{"compound": "Li6CuFe2O10", "space_group": "P-1", "method": "r²SCAN+U", "magnetic moment per atom [Bohr magnetons per atom]": 0.26}
{"compound": "LuCuTe2", "space_group": "P3m1", "method": "DFT (r2SCAN)", "crystal density [g/cm^3]": 7.50, "energy relative to competing phases [meV/atom]": 37, "E_coh [eV per atom]": 4.16}
{"compound": "NiV3S6", "space_group": "C2/m", "method": "DFT (r2SCAN)", "magnetic moment per atom [Bohr magnetons per atom]": 0.00}
{"compound": "AgInTe2", "space_group": "I-42d", "expt.": "smallest direct gap 1.12 eV (300 K, absorption), band gap 0.95 eV (photoconductivity), density 6.12 g/cm³ (chalcopyrite, X-ray)", "method": "HSEsol", "calculated minimum direct band gap [eV]": 0.96, "calculated band gap with SOC [eV]": 0.72, "crystal density [g/cm^3]": 6.04, "energy relative to competing phases [meV/atom]": -52}
{"compound": "HgMnF4", "space_group": "I41md", "method": "DFT (r2SCAN)", "formation energy from the elements [eV per atom]": -2.23}
{"compound": "LiNiFe2F7", "space_group": "P-1", "method": "r²SCAN+U", "atomic volume [Å³/atom]": 11.5}
{"compound": "CuAlSnS4", "space_group": "I-4", "method": "hybrid DFT (HSE06)", "calculated energy band gap [eV]": 2.30}
{"compound": "Lu4Ni2B3C4", "space_group": "I4/mmm", "method": "DFT (r2SCAN)", "magnetic moment per atom [Bohr magnetons per atom]": 0.00}